{"compound": "tetragonal CuAg2InTiSe4", "space_group": "P-42m", "method": "r2SCAN", "cell volume per atom [Å³ per atom]": 26.7}
{"compound": "hexagonal SrLaIn", "space_group": "P63/mmc", "method": "PET-MAD-S 1.6 (machine-learned potential)", "cell volume per atom [Å³ per atom]": 33.9}
{"compound": "tetragonal AgAl", "space_group": "P4/nmm", "experimental value": "AgAl (R-3m): volume 17.18 Å³/atom (diffraction)", "method": "PET-OMAD-S (machine-learned potential)", "cell volume per atom [Å³ per atom]": 16.3}
{"compound": "orthorhombic Cd6S5Se", "space_group": "C222", "method": "SG4", "cell volume per atom [Å³ per atom]": 25.4}
{"compound": "TiNb2Cu12", "space_group": "I4/m", "method": "PET-OMat-S (machine-learned potential)", "cell volume per atom [Å³ per atom]": 13.0}
{"compound": "monoclinic Mg2Zn2Se3Te", "space_group": "Cm", "method": "MACE-MPA-0 (machine-learned potential)", "cell volume per atom [Å³ per atom]": 27.0}
{"compound": "monoclinic Ag2In2SeTe3", "space_group": "C2", "method": "r2SCAN", "cell volume per atom [Å³ per atom]": 32.5}
{"compound": "monoclinic Ta4NbFe", "space_group": "C2/m", "method": "HSE06", "cell volume per atom [Å³ per atom]": 17.1}
{"compound": "orthorhombic Ti2CoNiSi2", "space_group": "Pmc21", "method": "r2SCAN", "cell volume per atom [Å³ per atom]": 12.9}
{"compound": "trigonal NaAg2TlSe2", "space_group": "P-3m1", "method": "SevenNet-0 (machine-learned potential)", "cell volume per atom [Å³ per atom]": 25.7}
{"compound": "hexagonal Nb2FeGa3", "space_group": "P63/mmc", "method": "PBEsol", "cell volume per atom [Å³ per atom]": 14.3}
{"compound": "rhombohedral Li4CaSb2", "space_group": "R-3m", "method": "PBEsol", "cell volume per atom [Å³ per atom]": 21.2}